Computed values

vdW-DF-cx predicts that SrAsH (R3m) (-1.5% biaxial strain in the (0001) plane) has a volume of 21.4 Å³ per atom.
r2SCAN+D3(BJ) predicts that C6HBr2N3O6 (C2) has a volume of 13.9 Å³ per atom. Measurements on it find a volume of 14.61 Å³/atom (296 K, diffraction).
r2SCAN+SOC predicts that Br6Tl2W (Fm-3m) (-1% (111) biaxial strain) has a volume of 30.4 Å³ per atom.
DFT-PBEsol gives Cu2InY2 (P4/mbm) (+1.6% axial strain in the [110] direction) a volume of 20.5 Å³ per atom.
rev-vdW-DF2 predicts that W2Mo2SeTe7 (Cm) has a volume of 24.8 Å³ per atom.
PET-OMat-S (machine-learned potential) gives AgCo2 (I4/mmm) a volume of 13.3 Å³ per atom.
DFT-r2SCAN predicts that Al3Ni2Pt (P3m1) (+0.5% (10-10) biaxial strain) has a volume of 13.5 Å³ per atom.
rVV10 predicts that H46N2O2Si20Zn2 (P-1) has a volume of 13.4 Å³ per atom.
SevenNet-0 (machine-learned potential) predicts that Bi2CoFeO8 (Cmmm) has a volume of 12.6 Å³ per atom.
MACE-MPA-0 (machine-learned potential) gives PdSe2 (Pa-3) a volume of 20.4 Å³ per atom. When PdSe2 (Pbca) is measured, the volume is 21.20 Å³/atom (diffraction).
DFT-PBEsol gives MgS2Se3Zn4 (R3m) a volume of 21.8 Å³ per atom.
PET-OMat-S (machine-learned potential) gives Al2GaSb3 (P3m1) (P3m1 site ordering, fraction of unlike pairs = 17%) a volume of 30.2 Å³ per atom.
SevenNet-0 (machine-learned potential) predicts that PuSb (Fm-3m) (+0.75% biaxial strain in the (001) plane) has a volume of 31.0 Å³ per atom. Experiment gives unstrained PuSb (Fm-3m) a volume of 30.15 Å³/atom (diffraction).
r2SCAN-L predicts that Ag2PtSc (P4/mmm) has a volume of 17.8 Å³ per atom.
WC predicts that CoPt2Ni (P4/mmm) has a volume of 13.0 Å³ per atom.
DFT-r2SCAN gives AlB3As4 (R3m) a volume of 15.9 Å³ per atom.
SCAN gives Ba2N5Zr2 (P4/mmm) a volume of 17.6 Å³ per atom.
DFT-PBEsol predicts that NiPd2 (Pnma) (FM) has a volume of 13.3 Å³ per atom.
MACE-MPA-0 (machine-learned potential) gives Bi2O5S (Cm) (external pressure of 5 GPa) a volume of 13.6 Å³ per atom.
HISS predicts that C2Nb3P2Sc (P3m1) has a volume of 13.6 Å³ per atom.
PET-OMAD-S (machine-learned potential) gives Re7V2 (P-3m1) (-2.4% (0001) biaxial strain) a volume of 13.9 Å³ per atom.
DFT-PBEsol gives Al2As3Ga2P (P3m1) (+2% axial strain in the [0001] direction) a volume of 22.4 Å³ per atom.
rev-vdW-DF2 gives POBr3 (phosphorus oxybromide) (Pmn21) a volume of 32.0 Å³ per atom. As measured, POBr3 (Pnma) has a volume of 29.13 Å³/atom (diffraction).
DFT-PBEsol gives AlFeSi2 (Cmcm) (+4.5% axial strain in the [001] direction) a volume of 13.2 Å³ per atom.
DFT-PBEsol gives Cl6MgSn (P312) a volume of 22.8 Å³ per atom.
DFT-HSE06 gives GaN4ScY2 (Cmmm) a volume of 12.8 Å³ per atom.
SevenNet-l3i5 (machine-learned potential) gives GeNiSiZr2 (C2/m) (+1.2% (001) biaxial strain) a volume of 16.8 Å³ per atom.
DFT (LDA) gives SSe3TaW (P-3m1) a volume of 19.7 Å³ per atom.
DFT-r2SCAN predicts that InSn (P-6m2) has a volume of 27.0 Å³ per atom.
DFT-r2SCAN gives Mg2Pd3Pt9Sc2 (Fmm2) a volume of 15.4 Å³ per atom.
DFT-PBEsol predicts that HfMnRhFe (P4222) has a volume of 14.1 Å³ per atom.
HSE06+D3 predicts that C10H12N4O5S (P1) has a volume of 9.3 Å³ per atom. In experiments on it, the volume is 9.57 Å³/atom (293 K, diffraction).